Calculated properties

* NaCu4Se2S2 (P3m1): r2SCAN meta-GGA volume 18.0 Å³/atom
* Ni6SnMn (Fm-3m, No. 225): PET-OMat-S (machine-learned potential) volume 12.1 Å³/atom
* half-Heusler MnPtSn (F-43m): r2SCAN+rVV10 volume 19.7 Å³/atom; vs lab value: volume 20.48 Å³/atom (diffraction)
* Zr6PdIn (I4/mmm): DFT (PBEsol) volume 21.0 Å³/atom
* InGa4P4As (Cm): DFT (PBEsol) volume 21.6 Å³/atom
* AlY3S (R-3m, No. 166): HSE06 hybrid DFT volume 26.7 Å³/atom
* Ba2InSnAs (P21/m): DFT (PBEsol) volume 35.9 Å³/atom
* MoIr5Al4 (P4/mmm): PET-MAD-S 1.6 (machine-learned potential) volume 13.8 Å³/atom
* In3NiRh2Mg3 (P-62m, No. 189): SevenNet-l3i5 (machine-learned potential) volume 18.1 Å³/atom
* Sn6InNi4 (I-42m, No. 121): PET-OMat-S (machine-learned potential) volume 20.0 Å³/atom
* Al5CoRh4 (P4/mmm, No. 123): DFT (PBEsol) volume 12.8 Å³/atom
* Si4GeSn3 (Cm): DFT (PBEsol) volume 25.4 Å³/atom
* WO3 (P6322, No. 182): MACE-MPA-0 (machine-learned potential) volume 12.3 Å³/atom; vs lab value: WO3 (P21/c): volume 13.24 Å³/atom (diffraction)
* HgZn2Se3 (P1, No. 1): rev-vdW-DF2 volume 22.7 Å³/atom
* Al6WTa (Cmmm, No. 65): DFT (PBEsol) volume 15.2 Å³/atom
* CoPtCu (P4mm): DFT (PBEsol) volume 12.4 Å³/atom
* BiLaO2Br2 (P4mm, No. 99): SevenNet-l3i5+D3(BJ) (machine-learned potential) volume 20.8 Å³/atom
* Ni5Ag4 (C2/m, No. 12): EAM (force field) volume 14.1 Å³/atom
* Os4Mo4V3Ta5 (P-43m, No. 215): SevenNet-l3i5 (machine-learned potential) volume 15.7 Å³/atom
* Pd3Pt5 (P4/mmm, No. 123): MACE-MPA-0 (machine-learned potential) volume 15.5 Å³/atom
* InZnAu4Sr (I-4m2, No. 119): PET-OMAD-S (machine-learned potential) volume 19.6 Å³/atom
* ordered Mg0.75Cd0.25Pt (Fmmm, No. 69): r2SCAN meta-GGA volume 15.9 Å³/atom
* Sn2CrHf6 (P-62m, No. 189): OFR2 volume 20.4 Å³/atom
* BeRu2Cr (Fm-3m, No. 225): DFT-LDA volume 11.3 Å³/atom
* BeP2 (C2/c): HSE06 hybrid DFT volume 15.7 Å³/atom
* TiIn3Al4N8 (P3m1): PET-OMat-S (machine-learned potential) volume 12.8 Å³/atom
* AlIn2As3 (P-3m1, No. 164): MACE-MPA-0 (machine-learned potential) volume 21.8 Å³/atom
* Sc3Pt2Ag3 (P-62m): DFT (PBEsol) volume 18.3 Å³/atom
* Ba2AlGa3O8 (P3): SevenNet-0+D3(BJ) (machine-learned potential) volume 15.9 Å³/atom
* GaCuZr (F-43m, No. 216): r2SCAN+rVV10 volume 17.4 Å³/atom
* K2FrAs (Fm-3m, No. 225): r2SCAN meta-GGA volume 36.7 Å³/atom
* AgCaSr (C2/m, No. 12): r2SCAN meta-GGA volume 35.5 Å³/atom